Calculated properties

r²SCAN+rVV10 run on BiSBr (bismuth sulfide bromide) (P3m1, #156) finished: formation energy from the elements = -0.74 eV/atom; vs experiment: BiSBr (Pnma): formation enthalpy -168.2 kJ/mol (powder, 298 K, decomposition pressure measurements)
r²SCAN run on Rb4SeTe (R-3m), -3.6% biaxial strain in the (11-20) plane, other dimensions held finished: static dielectric constant κ = 5.2
rVV10 run on FeMnSe2 (P-4m2, #115) (remark: doubtful: the run may have ended in a false, metastable or unconverged electronic or spin state) finished: bulk modulus B = 51 GPa
HSE run on Rb2AuCl (Cmcm), +2.4% uniaxial strain along [010] (remark: without LO-TO splitting) finished: maximum zone-center phonon frequency (no LO-TO splitting) = 131 1/cm
PBEsol+U run on Fe2O7Sb2 (C2/m, #12) (remark: not the ground state) finished: average DOS within approximately ±0.4 eV of the Fermi level = 0.133 states/eV per atom, spin polarisation in the vicinity of the Fermi level = -88.60 %, maximum local spin moment = 3.825 Bohr magnetons
PET-OMat-S (machine-learned potential) run on B4 magnesium selenide, biaxially strained by +3.6% in the (11-20) plane finished: cell volume per atom = 28.0 Å³/atom
GGA-PBEsol run on CdHgTe3Zn (Cm, #8) finished: bulk modulus B = 44 GPa
PBEsol+DMFT run on Mo3S6Te2W (P3m1, #156) finished: largest paramagnetic-state d-shell local moment at long times = 0.039 Bohr magnetons, instantaneous d-shell moment (maximum over sites) = 1.755 Bohr magnetons
GGA-PBEsol run on LiO6Pb2Sc (R3, #146), ε_[11-20] = +0.8%, uniaxial finished: calculated lowest direct bandgap = 1.249 eV
GGA-PBEsol run on AuPt2Zn (I-4m2, #119), biaxially strained by -2% in the (001) plane finished: average DOS within approximately ±0.2 eV of the Fermi level = 0.680 states/eV per atom, avg. Fermi velocity v_F = 3.893 10⁵ m/s, ΔE vs. the undeformed cell = 6.391 meV/atom, average in-plane normal stress (+ tensile, − compressive) = -3.442 GPa
GGA-PBEsol run on IrLiS2 (P-3m1, #164) finished: lowest zone-centre optic mode frequency (negative when imaginary) = 174.4 1/cm, average high-frequency dielectric constant = 12.20, zero-frequency electronic refractive index (directional average) = 3.492
BLYP run on Co2HfGa (P4/mmm), -1.5% biaxial strain in the (001) plane finished: average DOS within approximately ±0.2 eV of the Fermi level = 0.546 states/eV per atom, avg. Fermi velocity v_F = 3.437 10⁵ m/s
Tersoff (force field) run on GeSi7 (P-43m, #215), ε_[111] = +1.2%, uniaxial finished: ΔE vs. the undeformed cell = 1.511 meV/atom, axial stress under uniaxial loading (tensile positive) = 1.983 GPa
MACE-MPA-0 (machine-learned potential) run on SrMg2P2 (I4/mmm) finished: cell volume per atom = 22.6 Å³/atom
LDA run on Ge2Se3 (R-3) (remark: doubtful: it includes the strain energy of another functional's geometry) finished: formation energy from the elements = -0.08 eV/atom
HISS run on BaLaPd2Sb2 (P-3m1, #164) finished: lowest zone-centre optic mode frequency (negative when imaginary) = 60.62 1/cm
HSE run on AsCs2PSr2 (P4mm, #99) finished: calculated lowest direct bandgap = 1.919 eV
GGA-PBEsol run on Cl2CuLi4N (Immm, #71) (remark: doubtful) finished: electron band mass = 0.46 m_0
HSE run on As2Ga6InP5 (R3m, #160) finished: lattice parameter a = 3.947 Å, cell length c = 67.97 Å, density = 4.552 g/cm3, mean nearest-neighbour (NN) spacing = 2.398 Å, shortest bond length from As to its first coordination sphere = 2.433 Å, distance from As to its farthest first-shell neighbor = 2.533 Å
GGA-PBEsol run on Ba2Lu2O5 (P4/mmm, #123), at 4 GPa (remark: without LO-TO splitting) finished: maximum zone-center phonon frequency (no LO-TO splitting) = 755 1/cm
MS-B86bl run on Bi2In4PSb (P-4m2, #115) finished: calculated band-gap energy = 0.00 eV
r²SCAN run on AuCuSn (F-43m, #216) finished: bulk modulus B = 100 GPa
r²SCAN run on BaGa3La2 (P4/mmm, #123), lattice fixed to that of CaLa2Ga3 (remark: without LO-TO splitting) finished: maximum zone-center phonon frequency (no LO-TO splitting) = 142 1/cm
GGA-PBEsol run on CaCuSi2 (P63/mmc) finished: cell volume per atom = 17.9 Å³/atom